DFT results

| Compound | Space group | System | Method | Remark | Result | measured |
|---|---|---|---|---|---|---|
| Sr2AgCu3As4 | No. 115 | neutral copper vacancy defect (4-fold site), 30-atom cell, from the pure elements | DFT-HSE06 | doubtful: it includes the strain energy of another functional's geometry | ΔEf 0.9 eV | - |
| Co2Pd5Ni4 | No. 10 | zinc at the cobalt position, 1 in 6 | DFT-PBEsol | - | density of electronic states g(E) within roughly 0.4 eV on either side of the Fermi level 1.274 states/eV per atom; spin polarization around the Fermi energy -49.47 %; cell spin magnetic moment 20.36 μ_B; highest spin magnetic moment among all atomic sites 1.900 μ_B | - |
| Ca9Sn3O2 | No. 164 | cadmium at the calcium position (14-fold site), 1 in 18 | DFT-PBEsol | - | substitutional energy 1.8 eV | - |
| CrSCl (chromium sulfide chloride) | No. 59 | nanosheet, 2 layers | LDA+U | - | E_vac − E_CBM 6.1 eV | - |
| Ba2SiO2S2 | No. 11 | (010) surface plane, 6.1 Å film | DFT-PBEsol | - | ionization energy 5.3 eV | - |
| ZrMoZn4 | No. 216 | niobium at the molybdenum position, 1 in 4 | DFT-r2SCAN | - | substitutional energy -0.2 eV | - |
| KAlSeTe | No. 24 | - | DFT-PBEsol | - | static k value 10 | - |
| SrGaSi | No. 109 | neutral strontium vacancy defect, 30-atom cell | DFT-PBEsol | - | density of electronic states g(E) within roughly 0.4 eV on either side of the Fermi level 0.386 states/eV per atom | - |
| GdNiZn | No. 157 | aluminum at the nickel position (9-fold site), 1 in 9 | PBEsol+DMFT | - | maximum dynamically screened moment of a d shell in the paramagnetic state 0.041 μ_B; maximum equal-time d-shell moment 0.987 μ_B | - |
| rock salt scandium nitride | - | - | HISS | - | computed largest Eg near the Fermi energy 1.464 eV; computed energy of the lowest unoccupied state relative to the highest occupied state 1.464 eV | band gap 0.9 eV |
| PbMn2Br6 | - | tellurium at the bromine position (next to 3 Mn) in a sheet, 1 in 18 | BEEF-vdW | doubtful | computed energy of the lowest unoccupied state relative to the highest occupied state 0.000 eV | - |
| MoCoNi2Si5 | No. 119 | neutral molybdenum on the cobalt site, 45-atom cell | DFT-PBEsol | - | density of electronic states g(E) within roughly 0.4 eV on either side of the Fermi level 0.412 states/eV per atom | - |
| Cs2TiF4Cl2 | C2/m | Br substituting for Cl, 1 in 8 | GW (G0W0@r2SCAN) | - | computed largest Eg near the Fermi energy 6.953 eV; computed energy of the lowest unoccupied state relative to the highest occupied state 6.953 eV | - |
| Y2NbVO8 | No. 119 | - | DFT-r2SCAN | - | average electron effective mass 1.47 m0 | - |
| Fe2GaAl | No. 225 | neutral aluminum vacancy defect, 32-atom cell | DFT-PBEsol | - | mean outward displacement of first-shell atoms from the defect site -0.191 Å; max. displacement of host atoms 0.191 Å | - |
| SnZrCl6 | No. 148 | germanium at the tin position, 1 in 4 | DFT-HSE06 | doubtful: the cells may differ in a second way, such as a distortion that only some of them made, so their differences needn't come from the stated change | computed largest Eg near the Fermi energy 3.693 eV; computed energy of the lowest unoccupied state relative to the highest occupied state 3.693 eV | - |
| YTaN2O | No. 26 | (110) surface plane, 9.0 Å film | DFT-HSE06 | - | ionization energy 5.0 eV | - |
| HfCoGe | No. 62 | (001) surface plane, 10.7 Å film | DFT (LDA) | doubtful: it includes the strain energy of another functional's geometry | surface energy σ 2.8 J m-2 | - |
| InGa7P2As6 | No. 1 | neutral gallium on the phosphorus site (site 2 of 2), 32-atom cell, from the pure elements | DFT (LDA) | doubtful: it includes the strain energy of another functional's geometry | ΔEf 1.8 eV | - |
| VO2 (vanadium dioxide) | No. 2 | (100) surface plane, 13.8 Å film | HSEsol | - | computed electronic band gap 1.5 eV | bulk VO2 (P-1): band gap 0.6 eV (infrared micro-reflectance and micro-ellipsometry) |
| TiRu5Si4 | No. 123 | (110) surface plane, 6.2 Å film | DFT-PBEsol | - | surface energy σ 2.1 J m-2 | - |
| Mg2Cd2ZnTe5 | Cm | neutral Cu interstitial, 40-atom cell | optB88-vdW | - | computed largest Eg near the Fermi energy 0.867 eV; computed energy of the lowest unoccupied state relative to the highest occupied state 0.000 eV | - |
| La3SnO | R-3m | Cl substituting for O, 1 in 7 | DFT-PBEsol | - | substitutional energy 3.7 eV | - |
| Sc3Pd2Zn3 | No. 189 | (10-10) surface plane, 17.9 Å film | DFT-r2SCAN | - | E_vac − EF 3.4 eV | - |
| HfTiN | P3m1 | - | DFT-r2SCAN | - | volume 14 Å^3/atom | - |
| TaMoCuAl8 | No. 8 | neutral copper on the aluminum site (next to 7 Al, 3 Cu and 2 Mo), 33-atom cell, from the pure elements | DFT-r2SCAN | - | ΔEf 0.4 eV | - |
| Zr8NO3 | No. 12 | - | r2SCAN+D3(BJ)-ATM | - | density of electronic states g(E) within roughly 0.4 eV on either side of the Fermi level 0.411 states/eV per atom | - |
| Ta5Nb2MoC8 | C2/m | - | GAM | - | density of electronic states g(E) within roughly 0.4 eV on either side of the Fermi level 0.340 states/eV per atom | - |
| Ga3Al3P4As2 | No. 156 | neutral gallium vacancy defect (site 1 of 3), 48-atom cell | TASK | doubtful: the moment doesn't fit the electron count, so bands are partly filled on this k-mesh | cell spin magnetic moment 1.222 μ_B; highest spin magnetic moment among all atomic sites 0.327 μ_B | - |
| MnBiS2Br | No. 12 | (100) surface plane, 6.2 Å film | PET-OMat-S (machine-learned potential) | not the ground state | surface energy σ 0.3 J m-2 | - |
| ZrV2SnSe8 | No. 5 | nanosheet, 1 layer | HSE06+D3(BJ) | - | net magnetization 0.2 μB per atom | - |
| InAl5 | No. 123 | neutral aluminum vacancy defect (site 3 of 3), 54-atom cell | r2SCAN+D3(BJ)-ATM | doubtful | density of electronic states g(E) within roughly 0.4 eV on either side of the Fermi level 0.349 states/eV per atom | - |